With DFT-PBEsol, we obtain for a substitutional Nb impurity at the Ti site in titanium dioxide (TiO2) (Pnma) (substituted fraction x = 1/8) (remark: doubtful) a cell spin magnetic moment of 0.101 μ_B and a largest atomic spin magnetic moment of 0.012 μ_B.

Calculations on neutral Li at an interstitial site in ordered GaTe0.5Se0.5 (P-6m2) (32-atom cell, chemical potentials of the pure elements) with DFT (LDA) (remark: doubtful: it includes the strain energy of another functional's geometry) yield a ΔE_f of -0.86 eV.

Measurements on HfS0.5Se1.5 (alloy, P-3m1) find a band gap of 1.35 eV (300 K, optical absorption edge). With PBE+D3(BJ), we obtain for ordered HfS0.5Se1.5 (C2/m) a calculated VBM–CBM gap of 0.36 eV.

Calculations on the TlGaPAs (11-20) surface (R3m) (8.3 Å thick film) with DFT-PBEsol yield a mean nearest-neighbour (NN) spacing of 2.420 Å, a distance between the top and bottom atomic planes of the slab of 6.926 Å and a minimum nearest-neighbour distance of 2.316 Å.

With DFT (LDA), we obtain for In3GaTeSe3 (P3m1) a calculated E_gap (HOMO-LUMO) of 0.106 eV.

Calculations on the Na2FeCdAs2 (001) surface (P-4m2) (21.6 Å thick film) with DFT-PBEsol yield a WF of 2.35 eV.

With DFT (LDA), we obtain for MnFe2Ni3 (P2/m) (remark: doubtful: it includes the strain energy of another functional's geometry) an E_form of 0.00 eV per atom.

With PET-OMAD-S (machine-learned potential), we obtain for the (11-20) surface of SnGe3 (R3m) (6.3 Å film, hydrogen-capped) an excess energy per unit surface area vs. the bulk and free H2 molecules of 0.331 J/m².

Calculations on the (100) surface of tantalum arsenide (TaAs) (I41md) (3.5 Å thick film) with DFT-PBEsol (remark: doubtful: it includes the strain energy of another functional's geometry) yield a surface energy of 1.89 J/m².

With DFT-PBE, we obtain for cubic perovskite RbMgF3 (Pm-3m) an average volume per atom of 14.0 Å³ per atom.

When PtS (P42/mmc) is measured, the formation enthalpy is -81.6 kJ/mol (cooperite). Calculations on platinum(II) sulfide (PtS) (P42/mmc) with PET-MAD-S 1.6 (machine-learned potential) yield an E_form of -0.57 eV per atom.

Calculations on the CoFe (10-10) surface (R-3m) (5.0 Å thick film) with DFT-PBEsol (remark: doubtful) yield a magnetization M of 2.18 μB/atom.

Calculations on a slab cut parallel to the (0001) plane of niobium disilicide (NbSi2) (≈9-Å-thick layer) with DFT-PBEsol yield an average DOS within approximately ±0.2 eV of the Fermi level of 0.764 states/eV per atom.

As measured, In (I4/mmm) has a work function of 4.1 eV. Calculations on the (001) surface of indium (In) (Im-3m) (7.6 Å thick film) with DFT-PBE yield a WF of 3.85 eV.

With DFT (r2SCAN), we obtain for TaMoN2 (P63/mmc) an E_form of -0.92 eV per atom.

With rVV10, we obtain for the BaMnAu2 (110) surface (P4/mmm) (9.7 Å thick film) (remark: doubtful: it includes the strain energy of another functional's geometry) a surface energy of 0.42 J/m².